## orthorhombic HgTe [Pnnm]
HSE06 results
calculated band gap Eg: 0.83 eV
observed: HgTe (F-43m): band gap 0.0 eV (300 K)

## cubic Li2NiGa [F-43m]
PBEsol results
calculated band gap Eg: 0.00 eV

## triclinic Sc17Mo3TcO36 [P1]
HSE06 results
calculated band gap Eg: 1.61 eV

## monoclinic KTmZrSe4 [P2/c]
DD-RSH-CAM results
remark: 4f levels left out
calculated band gap Eg: 2.32 eV

## tetragonal Ba2Pb2ZnO7 [P-42_1m]
HSE06 results
calculated band gap Eg: 2.55 eV

## tetragonal LiLa2AgTe4 [P-4]
HSE06 results
calculated band gap Eg: 1.77 eV

## triclinic LiBa2Mg2Al5N8 [P-1]
HSE06 results
calculated band gap Eg: 3.60 eV

## orthorhombic IrPO4 [Cmcm]
r2SCAN results
calculated band gap Eg: 1.38 eV

## tetragonal BeSn2Si2O7 [P-42_1m]
HSE06 results
calculated band gap Eg: 3.87 eV

## orthorhombic Ba2Au2Bi [Immm]
r2SCAN+rVV10 results
calculated band gap Eg: 0.00 eV

## orthorhombic TiSn2O6 [Pbcn]
HSE06 results
calculated band gap Eg: 4.41 eV

## orthorhombic Sr2RuO4 [Pbam]
HSE06 results
calculated band gap Eg: 2.59 eV

## tetragonal MgAl2SiSb4 [I-4]
HSE06 with spin-orbit coupling results
calculated band gap Eg: 0.78 eV

## tetragonal Ba5BeB2N6 [P4/mmm]
r2SCAN+rVV10 results
calculated band gap Eg: 2.04 eV

## hexagonal La5Ge3 [P6_3/mcm]
r2SCAN+rVV10 results
calculated band gap Eg: 0.00 eV
observed: band gap 0 eV (metallic, no gap)

## ThZr4Ti2TcSe16 [C2/m]
r2SCAN+rVV10 results
calculated band gap Eg: 0.32 eV

## orthorhombic HgZn2Si3As6 [Fdd2]
DD-RSH-CAM with spin-orbit coupling results
calculated band gap Eg: 1.59 eV

## BaPdS [I4/mmm]
HSE06 results
calculated band gap Eg: 0.83 eV

## tetragonal LaAlO3 [I4/mcm]
HSE06 results
calculated band gap Eg: 4.94 eV
observed: LaAlO3 (perovskite): band gap 5.6 eV (d-state bandgap)

## orthorhombic NaV2O5 [Pnma]
r2SCAN results
calculated band gap Eg: 0.83 eV
observed: NaV2O5 (Pmmn): optical gap 0.9 eV (single crystal, 300 K, ellipsometry)

## monoclinic V2O5·3H2O [C2]
HSE06 results
calculated band gap Eg: 1.60 eV

## trigonal WSeS [P-3m1]
HSE06+D3 results
calculated band gap Eg: 1.12 eV
observed: WSeS (P3m1): optical gap 1.89 eV (film, 1 layer, 4 K, reflectance contrast and photoluminescence)

## monoclinic Sr4GeSi3O8(OH)8 [P2]
HSE06 results
calculated band gap Eg: 6.45 eV

## trigonal TaMoTeF15 [P-3]
HSE06 results
calculated band gap Eg: 4.24 eV